Simulation summary

Mg₂Cd₂S₃Se in Cmmm, ε_biax = -1% in the (010) plane | PBEsol+D3(BJ) (remark: without LO-TO splitting) | highest zone-center phonon frequency 325 cm-1
CeLiBi in F4̄3m | DFT (PBE) | formation energy -0.4 eV/atom
2H-tungsten diselenide in P6₃/mmc, ε_biax = -2% in the (0001) plane | DFT-LDA | calculated band gap 0.9 eV; vs measured: WSe2 (P63/mmc): band gap 1.2 eV (n-type)
BaSr₂MgGe₂O₈ in P3̄m1, ε_biax = -3% in the (0001) plane | DFT (PBE) | calculated smallest direct gap 3.872 eV
SiGe in Cc, ε_biax = -1% in the (010) plane | CHGNet 0.3.0 (machine-learned potential) | energy relative to the unstrained cell 0.815 meV/atom | mean in-plane stress, positive in tension -0.570 GPa
SnGe₅Se₆ in Pm | HSE06 hybrid DFT (remark: doubtful: the step to a band edge, which was taken from another method's bands, may not hold here) | calculated band gap 0.4 eV
LiAgSn in P6₃/mmc | MACE-MPA-0 (machine-learned potential) | formation energy -0.2 eV/atom
K2HgO2 in I4/mmm, -2% biaxial strain in the (110) plane | DFT (PBEsol) | lattice constant a 3.863 Å | lattice constant c 13.59 Å | density 5.093 g/cm³ | mean distance to the nearest neighbour 2.191 Å | shortest distance from K to its first shell of neighbours 2.546 Å | longest distance from K to its first shell of neighbours 2.796 Å; vs measured: unstrained K2HgO2 (I4/mmm): a = 3.92, c = 13.974 Å (diffraction)
FePtNi in Imm2 | DFT (PBEsol) | density 13.81 g/cm³ | mean distance to the nearest neighbour 2.556 Å | lattice constant a 2.645 Å | lattice constant b 3.563 Å | lattice constant c 7.901 Å | mean distance from the Pt site to its 12 nearest neighbours 2.607 Å
CuFeV4O12 in P-1, -1% uniaxial strain along [100] | DFT-LDA | largest spin moment on one atom 3.366 μB | energy relative to the unstrained cell 0.060 meV/atom | uniaxial stress, positive in tension 0.041 GPa
lithium metaarsenate in R3m | rVV10 | volume 15 Å³/atom; vs measured: LiAsO3 (R-3): volume 9.48 Å³/atom (diffraction)
Pb3SSe2 in P-3m1 | LDA (VWN) | calculated band gap 0.0 eV
InGaN₂ in R3̄m, external pressure of 8 GPa | DFT (PBEsol) | lowest optical phonon at the zone centre (negative if imaginary) 140.6 cm⁻¹
Pb4NF4Cl in Cm, on the lattice of Sn4NF4Cl | rVV10 | mean distance to the nearest neighbour 2.312 Å | mean distance from the Pb site to its first shell of neighbours 2.377 Å
MgCo2O4 in Pmmn, -1.2% biaxial strain in the (100) plane | PET-OMAD-S (machine-learned potential) | volume 9 Å³/atom
Y₃Sc₄N₇ in C2/m, ε_biax = -2.4% in the (001) plane | DFT (PBE) | lattice constant a 10.75 Å | lattice constant b 3.234 Å | lattice constant c 10.10 Å | density 5.179 g/cm³ | mean distance to the nearest neighbour 2.264 Å | shortest distance from Y to its first shell of neighbours 2.334 Å